Calculated properties

Crystal, Space group, Case, Functional, Remark, Result, expt.
F₈Mn₃Zn, P2/m, -, GGA-PBE, -, density 3.966 g/cm³; mean distance to the nearest neighbour 2.113 Å; lattice constant a 4.916 Å; lattice constant b 3.305 Å; lattice constant c 9.849 Å; β of the conventional cell 90.25 °, -
InGaZnO₄ (IGZO), R3m, "neutral gallium vacancy defect, 28-atom cell, from the pure elements", GGA-PBEsol, -, formation energy 8.58 eV, -
NiRu₅(100) slab, Pmn2₁, 4.1 Å film, r2SCAN+rVV10, -, density of states within about 0.2 eV of the Fermi level 1.449 states/eV per atom, -
Te, C2, "Sb substituting for Te (site 2 of 2), under +1.5% of biaxial strain in the (11-20) plane, 1 in 24", PBE+D3(BJ), -, lattice constant a 7.569 Å; lattice constant b 4.281 Å; lattice constant c 6.050 Å; mean distance from the doped site to its 2 nearest neighbours 2.957 Å; change in volume per atom 0.130 %, -
Ba2SeSO6, Pm, -, MACE-MPA-0+D3(BJ) (machine-learned potential), -, formation energy -2.29 eV/atom, -
C₃NbTa₂, P3̄m1, "neutral carbon vacancy defect (next to 6 Ta), 24-atom cell", DFT-LDA, -, density of states within about 0.4 eV of the Fermi level 0.370 states/eV per atom, -
AgH₂LiPd, Cmcm, -, r²SCAN, -, formation energy -0.20 eV/atom, -
IrScSi₃(100) slab, I4mm, 8.1 Å film, GGA-PBEsol, -, surface energy 1.26 J/m2, -
HfWN2O2, Pc, -, GGA-PBEsol, doubtful, static dielectric constant 32.2, -
B1 sodium hydride(001) slab, -, 7.2 Å film, HSE06@PBE, -, electron affinity 0.81 eV, -
Al₂B₁₂CN₁₃, P1, far pair, r2SCAN+rVV10, doubtful: it includes the strain energy of another functional's geometry, interaction energy of the pair (negative for attraction) -0.517 eV, -
Ag₃As₂Ca₃P, P6̄2c, -, GGA-PBEsol, -, calculated band gap 0.00 eV, -
orthorhombic MnCoSi, Pnma, "(100) surface, 11.4 Å film", DFT-LDA, -, magnetic moment 1.23 μB/atom, -
AlHgInS₂Se₂, C2, "neutral mercury vacancy defect, 35-atom cell", GGA-PBE, -, net spin moment of the cell 1.971 μB; largest spin moment on one atom 0.268 μB, -
Al₂GaInSSe₅, Pm, -, GGA-PBEsol, -, electron effective mass 0.26 m_e, -
Pb5SSe2Te2, R3m, -, PW91, doubtful, hole mass (harmonic mean over directions) 0.115 m_e, -
AgTe₂Y(100) slab, P4̄2₁m, 13.8 Å film, DFT-LDA, -, ionization potential 5.42 eV, -
HfO₂ (hafnia), -, "(100)-oriented slab, about 8 Å thick, with S for the outermost O", GGA-PBEsol, -, mean distance to the nearest neighbour 2.107 Å; height between the outermost atoms 8.276 Å; distance from a replaced site to the nearest atom of the rest of the film 2.399 Å, -
B2 AlRu, Pm3̄m, -, DFT-LDA, -, volume 12.9 Å³/atom, volume = 13.39 Å³/atom (diffraction)
AlIn3As4, P-43m, "Cd substituting for Al, 1 in 4", GGA-PBE, -, calculated gap between filled and empty levels 0.000 eV, -
AlInN₄Sc₂, P2/m, "neutral scandium-on-indium antisite defect, 32-atom cell, from the pure elements", r²SCAN, -, formation energy -4.69 eV, -
wurtzite zinc sulphide(101̄0) slab, -, 10.0 Å film, GGA-PBEsol, -, ionization potential 6.04 eV, ZnS (phase not stated): ionisation energy = 7.5 eV (photothreshold)
B20 manganese monosilicide(001) slab, P2₁3, 9.1 Å film, GGA-PBEsol, -, magnetic moment 0.77 μB/atom, -
Fe₃Ni₂, -, "(001)-oriented slab, about 13 Å thick ({100} on the underlying tetragonal axes)", r2SCAN+rVV10, -, work function 4.42 eV, -